Simulation summary

At the PBE+D3(BJ) level, ordered In0.75Ga0.25Se (P3m1) (remark: without LO-TO splitting) shows a highest phonon wavenumber at q = 0 (without LO–TO splitting) of 257 1/cm.
According to GFN1-xTB (tight binding), rutile TiO2 (P4_2/mnm) (remark: without LO-TO splitting) has a highest phonon wavenumber at q = 0 (without LO–TO splitting) of 668 1/cm. Experiment gives it a highest zone-centre phonon of 826 cm⁻¹ (rutile, Raman).
According to LDA, CdZnSeTe (R3m) (+2.4% biaxial strain in the (10-10) plane, other dimensions held) (remark: without LO-TO splitting) has a highest phonon wavenumber at q = 0 (without LO–TO splitting) of 175 1/cm.
At the PBEsol level, CuAlO2 (R-3m) (remark: without LO-TO splitting) shows a highest phonon wavenumber at q = 0 (without LO–TO splitting) of 608 1/cm. As measured, CuAlO2 (R-3m) has a highest zone-centre phonon of 767.2 cm⁻¹ (rhombohedral delafossite, Raman spectroscopy).
According to r2SCAN, wurtzite CdS (P63mc) (remark: without LO-TO splitting) has a highest phonon wavenumber at q = 0 (without LO–TO splitting) of 295 1/cm. In experiments on CdS (F-43m), the highest zone-centre phonon is 246 cm⁻¹ (film, 4.1 nm, 100 K, in situ resonant Raman).
According to PET-OMAD-S (machine-learned potential), ordered Hf0.8Zr0.2C (R-3m) (remark: without LO-TO splitting) has a highest phonon wavenumber at q = 0 (without LO–TO splitting) of 666 1/cm.
According to EDIP (force field), 2H-SiC (P6_3mc) (biaxial ε∥ = +0.75%, (0001) plane) (remark: without LO-TO splitting) has a highest phonon wavenumber at q = 0 (without LO–TO splitting) of 1092 1/cm. In the lab, unstrained SiC (3-layer polytype, F-43m) shows a highest zone-centre phonon of 795 cm⁻¹ (Raman).
According to EAM (force field), CoNiAl2 (P4/mmm) (remark: without LO-TO splitting) has a highest phonon wavenumber at q = 0 (without LO–TO splitting) of 363 1/cm.